Computed values

MgSc2Se4 in I-42m
functional: r²SCAN
mean atomic volume: 29.5 Å3/atom

3R-tantalum disulfide, +1% biaxial strain in the (0001) plane
functional: rVV10
mean atomic volume: 20.3 Å3/atom
measured: unstrained TaS2 (Fmm2): volume = 35.06 Å³/atom (diffraction)

Ge3PbSe2Te2 in Cm
functional: LDA
mean atomic volume: 25.3 Å3/atom

Mg3Ir2RhSn3 in P-62m
functional: vdW-DF-cx
mean atomic volume: 18.1 Å3/atom

Zr4CN in Cmmm, -1% biaxial strain in the (010) plane
functional: TM
mean atomic volume: 16.3 Å3/atom

MnAu4 in I4/m
functional: BEEF-vdW
mean atomic volume: 18.0 Å3/atom

CNNb2Zr2 in P3m1
functional: PBEsol
mean atomic volume: 14.8 Å3/atom

silicon carbide in Imm2, +3% biaxial strain in the (001) plane
functional: GFN1-xTB (tight binding)
mean atomic volume: 12.6 Å3/atom
measured: unstrained SiC (27-layer polytype, R3m): volume = 10.34 Å³/atom (diffraction)

In4N2PSb in P3m1, -2% biaxial strain in the (0001) plane
functional: GAM
mean atomic volume: 23.1 Å3/atom

Au2GeTe4Zn in I-4
functional: vdW-DF-cx
mean atomic volume: 30.1 Å3/atom

Mn2FePb in P4/mmm
functional: PBEsol
mean atomic volume: 14.5 Å3/atom

Ag4Ge2STe5 in Cm
functional: PBEsol
mean atomic volume: 28.6 Å3/atom

Ca6O2Se3 in C2/m, -1% biaxial strain in the (001) plane
functional: r²SCAN
mean atomic volume: 22.4 Å3/atom

CoFeZr4 in I422
functional: PET-OMat-S (machine-learned potential)
mean atomic volume: 18.6 Å3/atom

Ba2O4Pt in Pbam
functional: r²SCAN
mean atomic volume: 16.2 Å3/atom

CoCuIn3 in P3m1
functional: PBEsol
mean atomic volume: 17.8 Å3/atom

Heusler Au2InY
functional: PBEsol
mean atomic volume: 20.4 Å3/atom
measured: volume = 20.58 Å³/atom (diffraction)

Al3BGaSb5 in R3m
functional: SevenNet-l3i5 (machine-learned potential)
mean atomic volume: 27.5 Å3/atom

AlCeLaO6Ti in R3
functional: HISS
mean atomic volume: 11.5 Å3/atom

Al5As4N in R3m
functional: HSE06
mean atomic volume: 20.2 Å3/atom

CuGeIn2Sr in I4mm
functional: r²SCAN
mean atomic volume: 23.0 Å3/atom

Nb2MoIn9 in Fmmm
functional: PBEsol
mean atomic volume: 20.1 Å3/atom

CGeSi in P3m1, at 3 GPa
functional: r²SCAN
mean atomic volume: 13.7 Å3/atom

CInV2 in P6_3/mmc
functional: HSE06
mean atomic volume: 13.0 Å3/atom